{"formula": "Sc2Ti2O7", "sg": "Fd-3m", "xc": "the Bethe-Salpeter equation (on r2SCAN's bands)", "binding energy of the lowest singlet exciton by the Bethe-Salpeter equation [eV]": 0.320, "height of the first bright exciton above the lowest singlet [meV]": 0.000, "separation of the lowest singlet from the first that isn't dark [meV]": 0.000, "total oscillator strength of the first bright exciton [per nm³]": 0.39, "best-polarised oscillator strength of the first bright exciton [per nm³]": 0.39, "height of the lowest singlet exciton above the lowest triplet [meV]": 48.4}
{"formula": "AgBi3O6", "sg": "P2/m, #10", "xc": "a photodiode's simulation (drift-diffusion, with HSE06's gap and carriers and r2SCAN's spectrum)", "remark": "for evenly absorbed light, since the calculation absorbs none", "saturation current density [A/cm²]": 237.1}
{"formula": "AlTi4N3", "sg": "P6_3/mmc, #194", "xc": "r2SCAN+DMFT at 600 K with no U on the anions", "weight of the conductivity under 0.5 eV by DMFT, as a share of the bands' [%]": 105, "daylight transmittance of a 10 nm film by DMFT [%]": 27.9, "solar absorptance of a metal's flat surface by DMFT [%]": 40, "absorption coefficient at 633 nm by DMFT [per μm]": 80.3, "reflectance at 633 nm by DMFT [%]": 66, "paramagnet's gap in DMFT's optics [eV]": 0.0, "expt.": "band gap = 0 eV (a metal, no gap)"}
{"formula": "Al2GeS", "sg": "I-42d, #122", "xc": "G₀W₀@r2SCAN (with r2SCAN's spin-orbit coupling added)", "theoretical least direct gap by G0W0 with spin-orbit coupling [eV]": 2.38, "theoretical excess of the least direct gap over the band gap by G0W0 with spin-orbit coupling [eV]": 0.37}
{"formula": "Pd3AgBi", "sg": "P2_1/m, #11", "case": "(11-3) surface plane", "xc": "DFT (PBEsol)", "surface energy [J/m2]": 1.18}
{"formula": "BaSbO2Cl", "sg": "Cmcm", "xc": "r2SCAN+rVV10", "density [g/cm³]": 5.27, "energy above competing phases [meV/atom]": -58, "cohesive energy [eV/atom]": 4.80}
{"formula": "Ti3TaC4", "sg": "Cmmm", "xc": "DFT (r2SCAN)", "root-mean-square Fermi velocity [10⁵ m/s]": 7.10, "plasma frequency along a [eV]": 5.30, "plasma frequency along b [eV]": 5.30, "plasma frequency along c [eV]": 5.28}
{"formula": "olivine-type NaTmGeO4", "xc": "DFT (r2SCAN)", "formation energy [eV/atom]": -2.73}
{"formula": "Cu2CdSiS4", "sg": "I-42m, #121", "xc": "r2SCAN+rVV10", "formation energy [eV/atom]": -0.65}
{"formula": "MnTa2S4", "sg": "P-3m1", "xc": "Meep, on r2SCAN+rVV10", "wire-grid extinction ratio at 365 nm [dB]": 26.9, "wire-grid transmittance at 365 nm [%]": 66}
{"formula": "LaNi3Si2", "sg": "Imma, #74", "xc": "DFT (r2SCAN)", "shear modulus [GPa]": 69, "Young's modulus [GPa]": 178}
{"formula": "Ag3Hg2In3Te8", "sg": "P-4, #81", "xc": "DFT (r2SCAN)", "theoretical band gap [eV]": 0.25}
{"formula": "LTT La2CoO4", "case": "temperature: 300", "xc": "Boltzmann equation in r2SCAN+U", "mean width of the phonons, as a share of their frequency, at 300 K by the Boltzmann equation in r2SCAN+U [%]": 5.26, "share of the lattice thermal conductivity that is tunnelling between modes at 300 K by the Boltzmann equation in r2SCAN+U [%]": 25.13}
{"formula": "lithium calcium silicate", "sg": "I-42m, #121", "xc": "DFT (r2SCAN)", "formation energy [eV/atom]": -2.91}
{"formula": "Hg3HfSe2Cl6", "sg": "P2_1/c, #14", "xc": "hybrid DFT (HSE06)", "theoretical least direct gap [eV]": 4.01}
{"formula": "alpha-bismuth triborate", "sg": "C2, #5", "xc": "DFT (r2SCAN)", "bulk modulus [GPa]": 52, "expt.": "bulk modulus = 38 GPa (high-pressure powder XRD)"}